DFT results

We ran PBE+D3(BJ) on edgarbaileyite (Hg6Si2O7) (+1.6% strain along [100], no Poisson relaxation) (remark: doubtful) and found that its strain-induced change in total energy is 3.603 meV per atom. We ran GGA-PBEsol on ZnRuP2 (space group R3m) (+2.4% biaxial strain parallel to (0001), zero out-of-plane strain) and found that its average nearest-neighbor distance is 2.281 Å, its shortest Zn–neighbor distance in the first coordination shell is 2.355 Å and its first-shell Zn bond distance (max.) is 2.458 Å. When ordered Zr0.5Ti0.5N (space group C2/m) (C2/m configuration) is calculated with LDA, the mean atomic volume is 10.4 Å³ per atom. When bcc elemental silver is calculated with MACE-MPA-0 (machine-learned potential), the mean atomic volume is 18.3 Å³ per atom. Measurements on Ag (Fm-3m) find a volume of 16.87 Å³/atom (diffraction). When Nb2BAs (space group P63/mmc) is calculated with MACE-MPA-0 (machine-learned potential), the elastic modulus C44 is 142.4 GPa, the νH is 0.277, the longitudinal acoustic velocity (polycrystalline average) is 6.735 km/s, the polycrystalline shear wave velocity is 3.744 km/s and the Debye temperature from elastic constants is 505.4 K. We ran GGA-PBE on cubic perovskite cesium lead tribromide (applied [001]–[110] shear of +0.75%) and found that its electron effective mass m* is 0.23 m_0. We ran GGA-PBE on Cu2InAlO4 (space group Imm2) (+0.5% biaxial strain in the (100) plane) and found that its electron effective mass m* is 0.51 m_0. We ran r²SCAN on a sheet of SnSe and found that its calculated energy gap is 1.02 eV. We ran GGA-PBE on tantala (space group Pmmn) (at a pressure of 6 GPa) and found that its volumetric change is -2.746 %. We ran GGA-PBEsol on IrCoNiSi6 (space group P3m1) (at 4.5 GPa) and found that its mean atomic volume is 13.2 Å³ per atom. We ran LDA on h-boron nitride (uniaxial [1-100] strain of -1%) and found that its electron effective mass m* is 0.50 m_0. We ran GGA-PBEsol on anatase titania and found that its formation enthalpy is -3.16 eV/atom. In the lab, it shows a formation enthalpy of -935 kJ/mol (anatase, 298 K).